| Formula | Space group | Theory | Remark | Incompressibility [GPa] | experimental value |
|---|---|---|---|---|---|
| rhombohedral bismuth(III) selenide | - | PBE+D3(BJ) | - | 40 | bulk modulus 53 GPa (rhombohedral tetradymite, 300 K, high-pressure powder XRD) |
| Zn2GaAl2InO8 | No. 12 | MACE-MPA-0+D3(BJ) (machine-learned potential) | - | 175 | - |
| Ga3NPAs | No. 8 | MACE-MPA-0 (machine-learned potential) | - | 69 | - |
| Sb2SeTe2 | No. 12 | PET-MAD-S 1.6+D3(BJ) (machine-learned potential) | - | 31 | Sb2SeTe2 (R-3m): bulk modulus 44 GPa (powder, high-pressure X-ray diffraction) |
| Sn3GeSe4 | No. 160 | PET-OMat-S (machine-learned potential) | - | 35 | - |
| RuPt4 | No. 139 | PET-MAD-S 1.6 (machine-learned potential) | - | 232 | - |
| Cd2MgZnTe4 | No. 82 | DFT (PBE) | - | 37 | - |
| Co4AgPd3 | No. 166 | EAM (force field) | - | 186 | - |
| CsCl-type LaZn | Pm-3m | DFT (PBE) | - | 47 | - |
| Li2AgAuO2 | No. 69 | SevenNet-0 (machine-learned potential) | - | 54 | - |
| Ta2WMo2 | C2/m | EAM (force field) | - | 245 | - |
| IrNi3Ge2Si2 | No. 6 | PET-OMat-S (machine-learned potential) | - | 158 | - |
| ScIn3C3 | No. 187 | DFT (PBEsol) | - | 93 | - |
| HfGeSi2N4O2 | No. 1 | MACE-MPA-0 (machine-learned potential) | - | 86 | - |
| YScNb2O8 | No. 3 | SevenNet-0 (machine-learned potential) | doubtful: the cell is unstable against strain in DFT | 128 | - |
| IrPdGe | P4/nmm | SevenNet-l3i5 (machine-learned potential) | doubtful: the cell is unstable against strain in DFT | 142 | - |
| InGa3Sb4 | P-43m | PET-OMat-S (machine-learned potential) | - | 42 | - |
| Cs3RbPt2Cl12 | No. 115 | DFT (PBE) | - | 9 | - |
| W2MoTeO12 | No. 1 | MACE-MPA-0 (machine-learned potential) | - | 76 | - |
| ScIn2AlO6 | No. 146 | SevenNet-l3i5 (machine-learned potential) | - | 165 | - |
| Zr2TaC2N | No. 139 | PET-MAD-S 1.6 (machine-learned potential) | - | 220 | - |
| HgZn2SeTe2 | P3m1 | Stillinger-Weber (force field) | - | 54 | - |
| Mn3Fe3Co2 | P-4m2 | MACE-MPA-0 (machine-learned potential) | - | 136 | - |
| Zn5SSe2Te2 | No. 160 | Stillinger-Weber (force field) | - | 86 | - |
| Mn9AgIr2N3 | P-3m1 | SevenNet-l3i5 (machine-learned potential) | - | 229 | - |
| tin | No. 139 | DFT (PBEsol) | - | 33 | Sn (I41/amd): bulk modulus 58.2 GPa (cast) |
| Al3InS6 | No. 146 | DFT (PBEsol) | - | 96 | - |
| Pt2CuAl6 | No. 139 | DFT (PBE) | - | 116 | - |
| ScAl5N6 | P31m | DFT (PBE) | - | 182 | - |
| SnGeSi4O12 | No. 5 | MACE-MPA-0 (machine-learned potential) | - | 34 | - |
| NiPtSi | No. 189 | MACE-MPA-0 (machine-learned potential) | - | 199 | - |
| CrAlB3 | No. 8 | PET-OMat-S (machine-learned potential) | - | 212 | - |